Q: What does r2SCAN+rVV10 give for ZnGaAlTe4 [I-4]?
A: The V/N is 30 Å³ per atom.

Q: What does r²SCAN give for SrRh4Si4 [P42/nmc]?
A: The V/N is 16 Å³ per atom.

Task: estimate the r²SCAN result for Sc2Tc3Si [P63/mmc].
Answer: V/N 16 Å³ per atom

Task: estimate the PBE result for LaRh2Sn2 [P4/nmm].
Answer: V/N 22 Å³ per atom

Q: What does r²SCAN give for Ba3Co2Si2F4 [I4/mmm]?
A: The V/N is 20 Å³ per atom.

Task: estimate the r²SCAN result for Cs2AgSbI6 [Fm-3m] (no spin).
Answer: V/N 44 Å³ per atom

Q: What does r²SCAN give for Zr6Cu16Al7 [Fm-3m]?
A: The V/N is 14 Å³ per atom.

Q: What does rev-vdW-DF2 give for TlOH [P3m1]?
A: The V/N is 19 Å³ per atom.

Task: estimate the r²SCAN result for PdGa2Te4 [I4/m] (treated as non-magnetic).
Answer: V/N 30 Å³ per atom

In the lab, SrB2O4 (Pbcn) shows a volume of 12.26 Å³/atom (293 K, diffraction).
Q: What does r2SCAN+rVV10 give for SrB2O4 [C2]?
A: The V/N is 12 Å³ per atom.

Task: estimate the PBE result for Ti2ZnO [P63/mmc].
Answer: V/N 13 Å³ per atom

Q: What does r2SCAN+U+rVV10 give for Tl2Mn3Br8 [R-3m]?
A: The V/N is 32 Å³ per atom.